DFT results

With PET-OMat-S (machine-learned potential), we obtain for SnGeN₂ (R3̄m) a volume of 14 Å³ per atom.
Calculations on SbGa3Se6 (P21/m) with PET-OMat-S+D3(BJ) (machine-learned potential) yield a volume of 24 Å³ per atom.
With rVV10, we obtain for C₇H₃ClN₂O₂ (P1̄) (+0.75% isotropic strain within the (001) plane) a volume of 12 Å³ per atom. When unstrained C7H3ClN2O2 (P-1) is measured, the volume is 12.91 Å³/atom (294 K, diffraction).
Calculations on USn (R3̄m) with optB86b-vdW yield a volume of 23 Å³ per atom.
With PET-MAD-S 1.6 (machine-learned potential), we obtain for Na₃AlF₆ (I4/mmm) a volume of 14 Å³ per atom. When Na3AlF6 (P21/c) is measured, the volume is 11.74 Å³/atom (diffraction).
Calculations on BaAsBS₄ (C2/m) with r2SCAN yield a volume of 26 Å³ per atom.
With r²SCAN+SOC, we obtain for Ti₂VW₃ (P4/mmm) a volume of 15 Å³ per atom.
Calculations on L1₁-ordered PtCu (+0.8% isotropic strain within the (101̄0) plane) with EAM (force field) yield a volume of 13 Å³ per atom.
Calculations on karelianite (V₂O₃) (uniaxial strain ε = +1% along [112̄0]) with SevenNet-0 (machine-learned potential) yield a volume of 11 Å³ per atom. Experiment gives unstrained V2O3 (R-3c) a volume of 9.88 Å³/atom (diffraction).
Calculations on In3GaNAs3 (R3m) (at 4 GPa) with PET-MAD-S 1.6 (machine-learned potential) yield a volume of 23 Å³ per atom.
Calculations on Au₃Cu (Pmmn) with EAM (force field) yield a volume of 15 Å³ per atom. In experiments on Au3Cu (Pm-3m), the volume is 17.07 Å³/atom (diffraction).
With PBEsol, we obtain for TiMoN₂ (Pmm2) a volume of 10 Å³ per atom.
With PBEsol, we obtain for Nb₃MoN₂ (P3m1) a volume of 13 Å³ per atom.
With MACE-MPA-0 (machine-learned potential), we obtain for β-W a volume of 16 Å³ per atom. Measurements on W (Pm-3n) find a volume of 16.42 Å³/atom (diffraction).
Calculations on BaCdBiH (P4/nmm) with SevenNet-l3i5 (machine-learned potential) yield a volume of 27 Å³ per atom.
With HSE06, we obtain for Au₂HgSiS₂Se₂ (Fmm2) a volume of 24 Å³ per atom.
Calculations on Y₉Al₃SO₂ (P3̄m1) (uniaxial strain ε = +0.75% along [0001]) with PET-OMat-S (machine-learned potential) yield a volume of 23 Å³ per atom.
With PBEsol, we obtain for HfV₂In (P4/mmm) (remark: not the ground state; doubtful) a volume of 17 Å³ per atom.
Calculations on LaCN₂Cl (P2₁/m) (-2.4% isotropic strain within the (001) plane) with MACE-MPA-0 (machine-learned potential) yield a volume of 16 Å³ per atom. In experiments on unstrained LaCN2Cl (P21/m), the volume is 15.92 Å³/atom (diffraction).
Calculations on C₇H₇ClO₄ (P1̄) (pressure: 0.5 GPa) with HSE06+D3(BJ) yield a volume of 10 Å³ per atom. In experiments on C7H7ClO4 (P-1) at ambient pressure, the volume is 10.36 Å³/atom (120 K, diffraction).
Calculations on NiAg5In4 (C2/m) (-1.2% biaxial strain in the (001) plane) with r2SCAN yield a volume of 20 Å³ per atom.
With PBEsol, we obtain for In₃Ga₃PSb₅ (Pmm2) (-1.2% isotropic strain within the (001) plane) a volume of 23 Å³ per atom.
Calculations on Cu₂Ga₄S₆IBr (P1) (pressure: 3 GPa) with PBEsol yield a volume of 21 Å³ per atom.
With SevenNet-l3i5 (machine-learned potential), we obtain for NaCdF₃ (R3c) (uniaxial strain ε = -1% along [112̄0]) a volume of 15 Å³ per atom.